Q: What does BEEF-vdW give for orthorhombic Ge1 Ir1 (space group Pnma)?
A: The theoretical band gap is 0.00 eV.
Experimentally, it has a band gap of 0 eV (a metal, no gap).

Task: estimate the PBEsol result for orthorhombic Be1 Te2 Zn1 (space group Pmn2$_{1}$) (ε_[001] = +2.4%, uniaxial) (remark: without LO-TO splitting).
Answer: highest zone-center phonon frequency 484 cm⁻¹

Q: What does r2SCAN give for orthorhombic ordered FrRb$_{3}$Te$_{1.5}$Se$_{0.5}$ (space group Fmm2)?
A: The volume is 52.7 Å³ per atom.

Q: What does PBEsol give for zinc-blende ZnTe (remark: doubtful)?
A: The mean electronic relative permittivity is 9.071 and the long-wavelength refractive index (mean over directions) is 3.012.
As measured, ZnTe (F-43m) has an electronic permittivity of 7.28 (300 K) and a refractive index of 2.98 (visible).

Task: estimate the rVV10 result for trigonal Pt2 Se4 Te2 Ti1 (space group P-3m1) (ε_[11-20] = +2%, uniaxial) (remark: without LO-TO splitting).
Answer: highest zone-center phonon frequency 243 cm⁻¹

Q: What does r2SCAN give for cotunnite (lead dichloride) (space group Pnma) (pressurized to 8 GPa)?
A: The volume is 22.6 Å³ per atom.
In experiments on PbCl2 (Pnma) at ambient pressure, the volume is 25.91 Å³/atom (diffraction).

Task: estimate the mBEEF result for Ba2PdPtTe2 (space group Pc) (remark: doubtful: it includes the strain energy of another functional's geometry).
Answer: formation energy -1.32 eV per atom

Q: What does r2SCAN+SOC give for orthorhombic Ba1 P2 Zn2 (space group Fmmm)?
A: The density of states within about 0.4 eV of the Fermi level is 0.310 states/eV per atom.

Q: What does r2SCAN give for MgCd3S2Se2 (space group R3m) (at 3 GPa) (remark: without LO-TO splitting)?
A: The highest zone-center phonon frequency is 336 cm⁻¹.

Q: What does BEEF-vdW give for Li2MgCdN2 (space group R3m)?
A: The volume is 11.8 Å³ per atom.

Task: estimate the r2SCAN+rVV10 result for FePdNi2B2 (space group Fmm2) (remark: not the ground state).
Answer: density of states within about 0.4 eV of the Fermi level 0.643 states/eV per atom, spin polarisation near the Fermi level -36.08 % and largest spin moment on one atom 2.751 μB

Task: estimate the r2SCAN result for AlB2-type ScB2 (space group P6/mmm) (+0.8% biaxial strain in the (0001) plane) (remark: without LO-TO splitting).
Answer: highest zone-center phonon frequency 746 cm⁻¹

Q: What does SevenNet-l3i5 (machine-learned potential) give for orthorhombic ordered LaP$_{0.8}$As$_{0.2}$ (space group Immm)?
A: The formation energy is -1.61 eV per atom.

Task: estimate the HSE06 result for tetragonal ordered In$_{0.25}$Ga$_{0.5}$Al$_{0.25}$P (space group P-4m2) (+1% biaxial strain in (001), no Poisson relaxation).
Answer: theoretical smallest direct gap 2.188 eV

Q: What does HSE06 give for monoclinic La2 Mg1 (space group C2/c) (remark: doubtful: it includes the strain energy of another functional's geometry)?
A: The formation energy is -0.03 eV per atom.

Q: What does r2SCAN give for orthorhombic ordered Sc$_{0.5}$Ga$_{0.5}$BN$_{2}$ (space group Cmmm)?
A: The density is 4.727 g/cm³, the mean distance to the nearest neighbour is 1.983 Å, the lattice constant a is 5.790 Å, the lattice constant b is 8.002 Å, the lattice constant c is 2.916 Å and the mean distance from the B site to its 6 nearest neighbours is 2.038 Å.

Task: estimate the EAM (force field) result for tetragonal Au1 Ti1 Zr2 (space group P4/mmm) ((100)-plane biaxial strain: +0.8%).
Answer: energy relative to the unstrained cell 1.251 meV/atom and mean in-plane stress, positive in tension 1.200 GPa

Task: estimate the r2SCAN result for Ca2Y4PtAu5 (space group I4/mmm).
Answer: density of states within about 0.4 eV of the Fermi level 0.555 states/eV per atom, highest zone-centre vibration of the computed cell 195.8 cm⁻¹ and energy of mixing from CaY2Au3 and CaY2Pt3 in the P4/mmm structure -4.941 meV/atom

Q: What does N12-SX give for orthorhombic F2 H1 Na3 (space group Immm) (ε_[001] = +1.6%, uniaxial)?
A: The theoretical band gap is 5.88 eV.

Q: What does r2SCAN give for cubic H6 Ir1 K2 Rb1 (space group Fm-3m)?
A: The volume is 15.3 Å³ per atom.

Q: What does r2SCAN give for orthorhombic Mg2 N3 P1 (space group Cmc2$_{1}$) ((100)-plane biaxial strain: +1%)?
A: The lowest optical phonon at the zone centre (negative if imaginary) is 238.1 cm⁻¹, the mean lattice thermal conductivity at 300 K is 26.85 W/(m K) and the mean lattice thermal conductivity at 300 K with a single isotope of each element is 27.52 W/(m K).

Task: estimate the PET-MAD-S 1.6 (machine-learned potential) result for orthorhombic Au8 Ta1 W1 (space group Cmmm) (remark: without LO-TO splitting).
Answer: highest zone-center phonon frequency 161 cm⁻¹

Task: estimate the r2SCAN result for AlInGa2As3Sb (space group Amm2) (+4.5% biaxial strain in the (001) plane) (remark: without LO-TO splitting).
Answer: highest zone-center phonon frequency 302 cm⁻¹

Task: estimate the r2SCAN result for Rb2MgICl3 (space group Immm).
Answer: formation energy -2.02 eV per atom